First-principles data

[PBEsol] Hf2TiN3 (P-3m1): elastic stiffness c33 = 472.1 GPa, elastic stiffness c44 = 212.8 GPa, Poisson's ratio (Hill) = 0.240, longitudinal acoustic velocity (polycrystalline average) = 6.730 km/s, S-wave velocity of the polycrystalline material = 3.935 km/s, Debye temperature derived from elastic moduli = 589.6 K
[PBEsol] PbFCl-type FISr: elastic stiffness c33 = 12.92 GPa, elastic stiffness c44 = 12.38 GPa, Poisson's ratio (Hill) = 0.202, longitudinal acoustic velocity (polycrystalline average) = 2.742 km/s, S-wave velocity of the polycrystalline material = 1.676 km/s, Debye temperature derived from elastic moduli = 185.5 K
[r²SCAN] MoN4Zr3 (P-6m2, no. 187): elastic stiffness c33 = 496.1 GPa, elastic stiffness c44 = 101.4 GPa, Poisson's ratio (Hill) = 0.297, longitudinal acoustic velocity (polycrystalline average) = 7.605 km/s, S-wave velocity of the polycrystalline material = 4.087 km/s, Debye temperature derived from elastic moduli = 602.1 K
[PBEsol] ordered Mg0.5Zn0.5S0.5Se0.5 (P3m1, no. 156): elastic stiffness c33 = 110.2 GPa, elastic stiffness c44 = 16.95 GPa, Poisson's ratio (Hill) = 0.342, longitudinal acoustic velocity (polycrystalline average) = 4.865 km/s, S-wave velocity of the polycrystalline material = 2.383 km/s, Debye temperature derived from elastic moduli = 282.6 K
[PBEsol] Mo3N4Ta (P-6m2, no. 187): elastic stiffness c33 = 799.5 GPa, elastic stiffness c44 = 257.8 GPa, Poisson's ratio (Hill) = 0.234, longitudinal acoustic velocity (polycrystalline average) = 8.006 km/s, S-wave velocity of the polycrystalline material = 4.718 km/s, Debye temperature derived from elastic moduli = 722.0 K
[PBEsol] CN3NbTi3 (P4mm, no. 99): elastic stiffness c33 = 682.9 GPa, elastic stiffness c44 = 163.5 GPa, Poisson's ratio (Hill) = 0.232, longitudinal acoustic velocity (polycrystalline average) = 9.555 km/s, S-wave velocity of the polycrystalline material = 5.648 km/s, Debye temperature derived from elastic moduli = 871.3 K
[PBEsol] AsKS2 (R-3m, no. 166): elastic stiffness c33 = 90.88 GPa, elastic stiffness c44 = 32.21 GPa, Poisson's ratio (Hill) = 0.238, longitudinal acoustic velocity (polycrystalline average) = 5.281 km/s, S-wave velocity of the polycrystalline material = 3.096 km/s, Debye temperature derived from elastic moduli = 362.8 K
[PBEsol] AlBP2 (P-4m2, no. 115): elastic stiffness c33 = 237.8 GPa, elastic stiffness c44 = 88.36 GPa, Poisson's ratio (Hill) = 0.233, empirical Vickers hardness estimate = 11.32 GPa, longitudinal acoustic velocity (polycrystalline average) = 9.034 km/s, S-wave velocity of the polycrystalline material = 5.328 km/s
[PBEsol] NbWC (P4/nmm): elastic stiffness c33 = 551.9 GPa, elastic stiffness c44 = 134.1 GPa, Poisson's ratio (Hill) = 0.272, longitudinal acoustic velocity (polycrystalline average) = 6.390 km/s, S-wave velocity of the polycrystalline material = 3.575 km/s, Debye temperature derived from elastic moduli = 505.5 K
[PBEsol] RuCu2Al3 (P4/mmm): elastic stiffness c33 = 227.7 GPa, elastic stiffness c44 = 108.3 GPa, Poisson's ratio (Hill) = 0.268, longitudinal acoustic velocity (polycrystalline average) = 6.410 km/s, S-wave velocity of the polycrystalline material = 3.611 km/s, Debye temperature derived from elastic moduli = 508.1 K
[PBEsol] O3-NaO2Rh (R-3m, no. 166): elastic stiffness c33 = 162.7 GPa, elastic stiffness c44 = 57.62 GPa, Poisson's ratio (Hill) = 0.270, longitudinal acoustic velocity (polycrystalline average) = 6.052 km/s, S-wave velocity of the polycrystalline material = 3.395 km/s, Debye temperature derived from elastic moduli = 509.2 K
[PBEsol] PtS (P42/mmc, no. 131): elastic stiffness c33 = 329.1 GPa, elastic stiffness c44 = 28.49 GPa, Poisson's ratio (Hill) = 0.395, longitudinal acoustic velocity (polycrystalline average) = 4.346 km/s, S-wave velocity of the polycrystalline material = 1.811 km/s, Debye temperature derived from elastic moduli = 231.6 K
[PBEsol] O4SZn (I-4, no. 82): elastic stiffness c33 = 35.67 GPa, elastic stiffness c44 = 14.62 GPa, Poisson's ratio (Hill) = 0.257, longitudinal acoustic velocity (polycrystalline average) = 3.389 km/s, S-wave velocity of the polycrystalline material = 1.939 km/s, Debye temperature derived from elastic moduli = 259.1 K
[PBEsol] CaGe2Ni2 (I4/mmm, no. 139): elastic stiffness c33 = 152.3 GPa, elastic stiffness c44 = 44.89 GPa, Poisson's ratio (Hill) = 0.316, longitudinal acoustic velocity (polycrystalline average) = 4.967 km/s, S-wave velocity of the polycrystalline material = 2.574 km/s, Debye temperature derived from elastic moduli = 339.6 K
[PBEsol] Hf2TiTaN4 (I-4m2): elastic stiffness c33 = 673.0 GPa, elastic stiffness c44 = 120.9 GPa, Poisson's ratio (Hill) = 0.263, longitudinal acoustic velocity (polycrystalline average) = 6.524 km/s, S-wave velocity of the polycrystalline material = 3.701 km/s, Debye temperature derived from elastic moduli = 556.3 K
[PBEsol] CN2Nb2W (P-6m2, no. 187): elastic stiffness c33 = 735.9 GPa, elastic stiffness c44 = 214.2 GPa, orientationally averaged unscreened plasma frequency = 2.577 eV, bare in-plane plasma frequency ω_p,ab = 3.057 eV, c-axis Drude plasma frequency = 1.112 eV, ρ × λ (directional average) = 24.47 10⁻¹⁶ Ω m²
[r²SCAN] Nb3Al5 (P4/mmm): elastic stiffness c33 = 214.3 GPa, elastic stiffness c44 = 106.8 GPa, Poisson's ratio (Hill) = 0.292
[PBEsol] Ru2Ta3W (P4/mmm, no. 123): elastic stiffness c33 = 428.3 GPa, elastic stiffness c44 = 97.30 GPa, orientationally averaged unscreened plasma frequency = 3.942 eV, bare in-plane plasma frequency ω_p,ab = 4.325 eV, c-axis Drude plasma frequency = 3.033 eV, ρ × λ (directional average) = 13.05 10⁻¹⁶ Ω m²
[PBEsol] delafossite CuGaO2 (R-3m), at 5 GPa: elastic stiffness c33 = 547.7 GPa, elastic stiffness c44 = 26.45 GPa, Poisson's ratio (Hill) = 0.352, longitudinal acoustic velocity (polycrystalline average) = 6.475 km/s, S-wave velocity of the polycrystalline material = 3.092 km/s, Debye temperature derived from elastic moduli = 471.0 K
[PBEsol] In3Pd2 (P-3m1, no. 164): elastic stiffness c33 = 207.7 GPa, elastic stiffness c44 = 43.70 GPa, Poisson's ratio (Hill) = 0.315, longitudinal acoustic velocity (polycrystalline average) = 4.240 km/s, S-wave velocity of the polycrystalline material = 2.203 km/s, Debye temperature derived from elastic moduli = 272.1 K
[PBEsol] hexagonal Na3Sb (P63/mmc, no. 194): elastic stiffness c33 = 48.17 GPa, elastic stiffness c44 = 8.59 GPa, Poisson's ratio (Hill) = 0.243, longitudinal acoustic velocity (polycrystalline average) = 3.701 km/s, S-wave velocity of the polycrystalline material = 2.157 km/s, Debye temperature derived from elastic moduli = 231.9 K
[r²SCAN] Al3CoNiPt (P4mm, no. 99): elastic stiffness c33 = 235.7 GPa, elastic stiffness c44 = 120.5 GPa, orientationally averaged unscreened plasma frequency = 5.111 eV, bare in-plane plasma frequency ω_p,ab = 5.060 eV, c-axis Drude plasma frequency = 5.211 eV, ρ × λ (directional average) = 12.52 10⁻¹⁶ Ω m²
[PBEsol] NbSiC2 (P3m1): elastic stiffness c33 = 368.5 GPa, elastic stiffness c44 = 58.10 GPa, orientationally averaged unscreened plasma frequency = 4.109 eV, bare in-plane plasma frequency ω_p,ab = 3.867 eV, c-axis Drude plasma frequency = 4.556 eV, ρ × λ (directional average) = 10.26 10⁻¹⁶ Ω m²
[PBEsol] W3Re (P42/mmc): elastic stiffness c33 = 608.0 GPa, elastic stiffness c44 = 107.5 GPa, Poisson's ratio (Hill) = 0.316, longitudinal acoustic velocity (polycrystalline average) = 5.134 km/s, S-wave velocity of the polycrystalline material = 2.664 km/s, Debye temperature derived from elastic moduli = 355.1 K [experiment: W0.75Re0.25 (alloy, A2 (bcc), Im-3m): Debye temperature 351 K (calorimetric, low-temperature limit)]
[PBEsol] AlB2-type B2Zr (P6/mmm, no. 191): elastic stiffness c33 = 450.2 GPa, elastic stiffness c44 = 262.9 GPa, Poisson's ratio (Hill) = 0.136, longitudinal acoustic velocity (polycrystalline average) = 9.601 km/s, S-wave velocity of the polycrystalline material = 6.234 km/s, Debye temperature derived from elastic moduli = 942.4 K [experiment: C33 436 GPa (hexagonal), C44 247.5 GPa (single crystal, 300 K), Poisson's ratio 0.11 (polycrystal), Debye temperature 910 K]
[r²SCAN] ordered Hf0.25Zr0.5Ti0.25N (P4/mmm, no. 123): elastic stiffness c33 = 587.7 GPa, elastic stiffness c44 = 134.6 GPa, Poisson's ratio (Hill) = 0.242, longitudinal acoustic velocity (polycrystalline average) = 7.665 km/s, S-wave velocity of the polycrystalline material = 4.470 km/s, Debye temperature derived from elastic moduli = 655.8 K
[PBE] w-BN (P63mc, no. 186): elastic stiffness c33 = 1009 GPa, elastic stiffness c44 = 330.8 GPa, Poisson's ratio (Hill) = 0.117, empirical Vickers hardness estimate = 57.78 GPa, longitudinal acoustic velocity (polycrystalline average) = 15.98 km/s, S-wave velocity of the polycrystalline material = 10.53 km/s [experiment: Knoop hardness 3400 kgf/mm² (wurtzite), longitudinal speed of sound 16000 m/s (wurtzite, orientational average, inelastic X-ray scattering), transverse speed of sound 11450 m/s (wurtzite, orientational average, inelastic X-ray scattering); BN (F-43m): Poisson's ratio 0.12 (single crystal, dense-aggregate value from single-crystal elastic constants)]
[r²SCAN] Al6Ru (R-3, no. 148): elastic stiffness c33 = 219.6 GPa, elastic stiffness c44 = 83.39 GPa, Poisson's ratio (Hill) = 0.253, longitudinal acoustic velocity (polycrystalline average) = 7.413 km/s, S-wave velocity of the polycrystalline material = 4.262 km/s, Debye temperature derived from elastic moduli = 573.4 K [experiment: Al6Ru (Cmcm): Debye temperature 458 K (polycrystal, calorimetric, T³ term of the heat capacity below 3 K)]
[PBEsol] AlCMoTi (P63mc, no. 186): elastic stiffness c33 = 314.2 GPa, elastic stiffness c44 = 141.3 GPa, Poisson's ratio (Hill) = 0.205, longitudinal acoustic velocity (polycrystalline average) = 7.777 km/s, S-wave velocity of the polycrystalline material = 4.736 km/s, Debye temperature derived from elastic moduli = 659.3 K
[PBEsol] ordered In0.5Sc0.5N (P3m1, no. 156): elastic stiffness c33 = 158.1 GPa, elastic stiffness c44 = 48.76 GPa, Poisson's ratio (Hill) = 0.348, longitudinal acoustic velocity (polycrystalline average) = 6.178 km/s, S-wave velocity of the polycrystalline material = 2.982 km/s, Debye temperature derived from elastic moduli = 407.3 K
[PBE+D3(BJ)] 1T-S2Sn, (0001) biaxial strain, ε = +1%: elastic stiffness c33 = 28.81 GPa, elastic stiffness c44 = 11.91 GPa, elastic strain energy = 1.824 meV per atom, mean in-plane stress (negative in compression) = 1.435 GPa, Poisson's ratio (Hill) = 0.227 [experiment: unstrained S2Sn (2H (also labelled 1T), trigonal berndtite, P-3m1): C33 39 GPa (single crystal, 295 K, rho*v_L^2 from time-domain Brillouin scattering velocity)]
[PBEsol] ordered Hf0.25Zr0.25Ti0.5N (P4/mmm, no. 123): elastic stiffness c33 = 626.4 GPa, elastic stiffness c44 = 144.3 GPa, Poisson's ratio (Hill) = 0.235, longitudinal acoustic velocity (polycrystalline average) = 7.949 km/s, S-wave velocity of the polycrystalline material = 4.681 km/s, Debye temperature derived from elastic moduli = 703.4 K